Calculated properties

AlB2-type ScB2, -1.5% uniaxial deformation along [0001] / OFR2 / volume 9.9 Å³ per atom; vs measured: unstrained ScB2 (P6/mmm): volume = 10.08 Å³/atom (diffraction)